DFT results

SevenNet-0 (machine-learned potential) gives CsCl-type cobalt monosilicide [Pm-3m] a V/N of 10.8 A^3/atom. GGA-PBEsol predicts that InN2Y [P4/mmm] has a V/N of 13.6 A^3/atom. GGA-PBEsol gives BiCa2O6Ta [Pmm2] a V/N of 16.4 A^3/atom. r²SCAN gives Ru2N [P42/mnm] a V/N of 11.5 A^3/atom. GGA-PBE gives rock-salt CsF [Fm-3m] a V/N of 28.6 A^3/atom. In the lab, it shows a volume of 27.11 Å³/atom (diffraction). PET-MAD-S 1.6 (machine-learned potential) predicts that Ta5TiC6 [C2/m] (+3% biaxial strain in the (001) plane) has a V/N of 11.3 A^3/atom. WC gives alpha-tungsten trioxide [P4/nmm] (-0.8% biaxial strain in the (001) plane) a V/N of 13.9 A^3/atom. As measured, unstrained WO3 (P4/nmm) has a volume of 13.83 Å³/atom (diffraction). PET-OMAD-S (machine-learned potential) gives A15 GaNb3 (+3% uniaxial strain along [001]) a V/N of 17.0 A^3/atom. In experiments on unstrained GaNb3 (Pm-3n), the volume is 17.21 Å³/atom (diffraction). PET-OMAD-S (machine-learned potential) gives Cu3AsP2Cl2 [Fmm2] (at 4.5 GPa) a V/N of 17.6 A^3/atom. CHGNet 0.3.0 (machine-learned potential) gives silver [C2/m] a V/N of 18.0 A^3/atom. In the lab, Ag (Fm-3m) shows a volume of 17.06 Å³/atom (diffraction). PET-OMat-S (machine-learned potential) gives Ni4AuCuSn2 [R-3m] (-1.5% uniaxial strain along [11-20]) a V/N of 14.1 A^3/atom. MACE-MPA-0 (machine-learned potential) gives Pt2GeSi [P21/m] a V/N of 15.9 A^3/atom. PET-OMAD-S (machine-learned potential) predicts that Cd8SSeTe6 [Pmm2] (-0.5% biaxial strain in the (100) plane) has a V/N of 31.9 A^3/atom. GGA-PBEsol predicts that O8SiSn3 [P2] has a V/N of 10.8 A^3/atom. PBE+D3(BJ) gives TiMoS4 [P-6m2] (-3% biaxial strain in the (0001) plane) a V/N of 16.9 A^3/atom. GGA-PBE predicts that quartz-type beryllium fluoride [P3121] has a V/N of 12.1 A^3/atom. Experimentally, it has a volume of 11.21 Å³/atom (100 K, diffraction). GGA-PBEsol gives ClP2SrTa [Ima2] (+1.2% biaxial strain in the (001) plane) a V/N of 22.9 A^3/atom. GGA-PBE gives Fe3MnNi3Pd [P4mm] (+0.5% uniaxial strain along [110]) a V/N of 12.2 A^3/atom. SevenNet-0 (machine-learned potential) gives O6PbSr2Zr [P4/mmm] a V/N of 15.2 A^3/atom. PET-OMat-S (machine-learned potential) gives AgAuBi2Sn6 [P2] a V/N of 27.4 A^3/atom. GGA-PBE gives Ge3N8Si3 [R-3m] (+1.5% biaxial strain in the (0001) plane) a V/N of 9.6 A^3/atom. DFT-LDA gives CHf4N [P2/c] a V/N of 15.3 A^3/atom. MACE-MPA-0 (machine-learned potential) gives C2Ge5Sn3 [Imm2] (+3% biaxial strain in the (001) plane) a V/N of 21.8 A^3/atom. PET-OMat-S (machine-learned potential) predicts that EuN2Si [P3m1] has a V/N of 14.2 A^3/atom.